First-principles data

Compound & Symmetry & System & Method & Remark & Largest spin moment on one atom [μB] & expt. \\
\hline
CuNiO2 & C2/m & (100) surface, 9.7 Å film & hybrid DFT (HSE06) & doubtful & 1.659 & - \\
monoclinic Cu2 H3 K1 O10 Se2 & C2/m, No. 12 & - & OFR2 & - & 0.655 & - \\
(110) triclinic Cl6 Hg1 K2 Mn1 surface & P-1, No. 2 & 10.8 Å thick & DFT (r2SCAN) & not the ground state & 4.478 & - \\
rhombohedral Cl3 Cs1 Mn1 & R3m, No. 160 & - & DFT-PBEsol & - & 4.364 & - \\
orthorhombic Fe2 Rb1 Te3 & C2221, No. 20 & - & hybrid DFT (HSE06) & - & 3.483 & - \\
trigonal As1 Ga2 In1 N2 & P3m1, No. 156 & neutral Ga vacancy (next to 4 N), 48-atom supercell & DFT (r2SCAN) & - & 0.198 & - \\
tetragonal Li1 Rb1 Te1 & P4/nmm, No. 129 & neutral H interstitial defect, 48-atom supercell & hybrid DFT (HSE06) & doubtful & 0.644 & - \\
trigonal Br6 Li2 Re1 & P-31m, No. 162 & free-standing 2D crystal, number of layers: 1 & HISS & not the ground state & 2.371 & - \\
rhombohedral Cu3 O8 P2 & R3, No. 146 & - & r2SCAN-L & not the ground state & 0.648 & Cu3 O8 P2 (P-1): ordered moment 0.68 μB (for Cu) \\
orthorhombic Cs2 Mn1 O4 Rb1 & Imm2, No. 44 & - & hybrid DFT (HSE06) & - & 1.646 & - \\
BaCa3Sr2Fe2O12 & P-4 & - & MS-PBEl & - & 2.330 & - \\
orthorhombic Cl1 O3 Se1 Tm1 & Pnma, No. 62 & - & hybrid DFT (HSE06) & - & 1.954 & - \\
rhombohedral Ca2 I6 Mn1 & R-3, No. 148 & free-standing 2D crystal, number of layers: 1 & hybrid DFT (HSE06) & - & 4.554 & - \\
monoclinic Cr2 Fe1 K1 O8 & C2/m, No. 12 & - & DFT (r2SCAN) & not the ground state & 3.987 & - \\
InAsO4 & I41/amd & neutral In vacancy, 36-atom cell & mTASK & - & 0.741 & - \\
tetragonal Al3 Co4 Ni2 Ti3 & P4mm, No. 99 & - & DFT-PBEsol & doubtful & 0.143 & - \\
orthorhombic Cl1 Cr1 O1 & Pmmn, No. 59 & - & hybrid DFT (HSE06) & - & 2.938 & - \\
tetragonal Cd4 Mn1 Se4 Te1 & I-4, No. 82 & - & DFT (r2SCAN) & - & 4.453 & - \\
Co1 Ga1 Sc2 & - & (110)-oriented film, approximately 9 Å thick, with Ru on the outermost Ga sites & hybrid DFT (HSE06) & doubtful & 1.814 & - \\
(100) tetragonal Mn1 O6 Sr2 Te1 surface & I4/m, No. 87 & 8.4 Å thick & hybrid DFT (HSE06) & not the ground state & 3.443 & - \\
rhombohedral Ce2 F4 Se1 & R-3m, No. 166 & - & SOGGA & - & 0.958 & - \\
(010) orthorhombic Ba1 F4 Ni1 surface & Cmc21, No. 36 & 7.2 Å thick & hybrid DFT (HSE06) & - & 1.798 & - \\
trigonal Bi1 Ga16 Se15 & P3m1, No. 156 & - & HSE06+D3(BJ) & doubtful: the run may have ended in a false, metastable or unconverged electronic or spin state & 0.000 & - \\
orthorhombic Co1 F3 Na1 & Pnma, No. 62 & - & DFT-PBEsol & not the ground state & 2.619 & ordered moment 3.4 μB (for Co, 4.2 K) \\